Mg3La3Pt2Li (space group P-62m) was studied in vdW-DF2 (remark: doubtful: it includes the strain energy of another functional's geometry), where its heat of formation equals -0.71 eV atom⁻¹.

Within LDA, Nb2VTiS8 (space group P-3m1) (remark: doubtful: it includes the strain energy of another functional's geometry) is found to have a heat of formation of -1.18 eV atom⁻¹.

Within TM, Co2RuV (space group P4/mmm) is found to have a heat of formation of -0.13 eV atom⁻¹.

Within SevenNet-0 (machine-learned potential), Cu3Mo (space group Pmmn) is found to have a heat of formation of 0.20 eV atom⁻¹.

TaRb3SeTe3 (space group Cmc2_1) (40% unlike-species pairs, Cm ordering) was studied in PET-OMat-S (machine-learned potential), where its heat of formation equals -0.89 eV atom⁻¹.

Within BLYP+D3(BJ), ordered Mg0.25Hg0.75S (space group R3m) is found to have a heat of formation of -0.73 eV atom⁻¹.

Within PET-OMat-S (machine-learned potential), PtRu6Rh (space group P-6m2) is found to have a heat of formation of 0.03 eV atom⁻¹.

Within PBEsol, Al2In2ScN5 (space group R3m) (30% unlike-species pairs, R3m ordering) is found to have a heat of formation of -0.85 eV atom⁻¹.

Cs6H4ClF (space group C2/m) was studied in r²SCAN, where its heat of formation equals -1.01 eV atom⁻¹.

AlIrCoTi (space group P4_222) was studied in LDA (remark: doubtful: it includes the strain energy of another functional's geometry), where its heat of formation equals -0.76 eV atom⁻¹.

Within r²SCAN, Sn3CdMg2O6 (space group Cm) is found to have a heat of formation of -1.81 eV atom⁻¹.

Within PBEsol, NiIrMnV (space group Pmmm) (remark: doubtful) is found to have a heat of formation of -0.33 eV atom⁻¹.

Within HSE06, Cs2SeS2 (space group Cmc2_1) is found to have a heat of formation of -0.90 eV atom⁻¹.

Within SOGGA, TlCr5V6 (space group Immm) (remark: doubtful: it includes the strain energy of another functional's geometry) is found to have a heat of formation of 0.09 eV atom⁻¹.

ordered Zn0.2Cd0.8Se (space group I-4) was studied in PBEsol, where its heat of formation equals -0.58 eV atom⁻¹.

Within PBEsol, Cu4NiCd (space group P4/mmm) is found to have a heat of formation of 0.05 eV atom⁻¹.

Within LDA, Ga3Te4 (space group C2/m) is found to have a heat of formation of -0.19 eV atom⁻¹.

Experiment gives ZrSrO3 (orthorhombic perovskite, Pnma) a formation enthalpy of -1768 kJ/mol (powder, 298.15 K, emf third-law analysis combined with binary oxide data). Within LDA, ZrSrO3 (space group R-3c) (remark: doubtful: it includes the strain energy of another functional's geometry) is found to have a heat of formation of -3.67 eV atom⁻¹.

Ca3SeTe2 (space group P-3m1) was studied in HSE06, where its heat of formation equals -1.95 eV atom⁻¹.

Within HSE06, AlGa2B2As5 (space group R3m) (30% unlike-species pairs, R3m ordering) is found to have a heat of formation of -0.16 eV atom⁻¹.

CoRuMo2 (space group P4/mmm) was studied in vdW-DF-cx, where its heat of formation equals 0.02 eV atom⁻¹.

RhPtAg2Al4 (space group P4mm) was studied in LDA (remark: doubtful: it includes the strain energy of another functional's geometry), where its heat of formation equals -0.54 eV atom⁻¹.

Zr8V3CrIr4 (space group Pm-3m) was studied in PBEsol, where its heat of formation equals -0.40 eV atom⁻¹.

Fe5InAl4 (space group P4/mmm) was studied in BLYP (remark: doubtful: it includes the strain energy of another functional's geometry), where its heat of formation equals -0.14 eV atom⁻¹.

BiInF6 (space group P-3) was studied in r²SCAN, where its heat of formation equals -2.66 eV atom⁻¹.

Zr2FeIn3 (space group P63/mmc) was studied in optB86b-vdW (remark: not the ground state; doubtful: it includes the strain energy of another functional's geometry), where its heat of formation equals -0.07 eV atom⁻¹.

Pt3CuRh (space group I4mm) was studied in PET-OMat-S (machine-learned potential), where its heat of formation equals 0.01 eV atom⁻¹.

PbSnSeTe (space group I-4m2) was studied in r²SCAN (remark: doubtful: it includes the strain energy of another functional's geometry), where its heat of formation equals -0.43 eV atom⁻¹.

CuCoSnTe4 (space group Imma) was studied in r2SCAN+rVV10, where its heat of formation equals -0.11 eV atom⁻¹.

SnAuRhTi (space group F-43m) was studied in HSE06, where its heat of formation equals -0.48 eV atom⁻¹.

MnTiTe4 (space group P-3m1) was studied in BEEF-vdW, where its heat of formation equals -0.45 eV atom⁻¹.

CdZnCu2La2 (space group P-3m1) was studied in r2SCAN+rVV10, where its heat of formation equals -0.23 eV atom⁻¹.